1. Rh6CoNiAl8 (I4/mmm), +1.5% biaxial strain in the (001) plane: r2SCAN lattice constant a 4.248 Å, lattice constant c 23.14 Å, density 7.565 g/cm³, mean distance to the nearest neighbour 2.557 Å, shortest distance from Ni to its first shell of neighbours 2.512 Å, longest distance from Ni to its first shell of neighbours 2.512 Å
2. Na<sub>3</sub>GaTe<sub>4</sub> (I-42m): vdW-DF-cx density of states within about 0.2 eV of the Fermi level 1.130 states/eV per atom
3. Nb<sub>2</sub>IrGe<sub>2</sub> (P4/mbm): vdW-DF-cx (remark: doubtful: it includes the strain energy of another functional's geometry) formation energy -0.38 eV per atom
4. SnC<sub>2</sub>N<sub>2</sub>S<sub>2</sub> (P-1): r²SCAN+rVV10 lattice constant a 4.788 Å, lattice constant b 5.681 Å, lattice constant c 10.23 Å, density 2.880 g/cm³, mean distance to the nearest neighbour 1.446 Å; vs experiment: a = 4.924 Å (single crystal, single-crystal X-ray diffraction, on the paper's own axes)
5. C<sub>3</sub>BrN (P2<sub>1</sub>/m): PET-MAD-S 1.6+D3(BJ) (machine-learned potential) bulk modulus 12 GPa
6. Co2PtNi3 (P3m1), -3.6% biaxial strain in the (0001) plane: EAM (force field) energy relative to the unstrained cell 36.44 meV/atom, mean in-plane stress, positive in tension -15.25 GPa
7. Sr<sub>2</sub>Ta<sub>2</sub>O<sub>7</sub> (Cmc2<sub>1</sub>), ε<sub>biax</sub> = +3% in the (001) plane: r2SCAN lattice constant a 4.084 Å, lattice constant b 28.18 Å, lattice constant c 5.600 Å, density 6.691 g/cm³, mean distance to the nearest neighbour 2.066 Å, shortest distance from Sr to its first shell of neighbours 2.523 Å; vs experiment: Sr2Ta2O7 (Cmc21): a = 3.94, b = 27.15, c = 5.692 Å (diffraction, on the paper's own axes)
8. CaBi2ZrO6 (R3): GW (G₀W₀@HSE06) onset of strong absorption (10 per μm) 4.678 eV, reflectance at 589 nm 14.85 %, refractive index at 589 nm 2.254, extinction coefficient at 589 nm 0.000, refractive index at 193 nm 2.961, extinction coefficient at 193 nm 1.528
9. AgBi2 (P-3m1): HSE06 density of states within about 0.2 eV of the Fermi level 0.438 states/eV per atom, mean Fermi velocity 8.766 10⁵ m/s
10. WMo2CrC4 (Imm2), Imm2 order with 44% unlike pairs: SCAN+rVV10 (remark: doubtful: it includes the strain energy of another functional's geometry) energy relative to the Amm2 order -0.203 meV/atom
11. monoclinic ReNb₂S₆ (Cm, No. 8): vdW-DF3-opt2 volume 18.3 Å³ per atom
12. Mg<sub>8</sub>Cu<sub>5</sub>AuGe<sub>2</sub> (C2/m): r2SCAN shortest distance from Au to its first shell of neighbours 2.754 Å, longest distance from Au to its first shell of neighbours 2.766 Å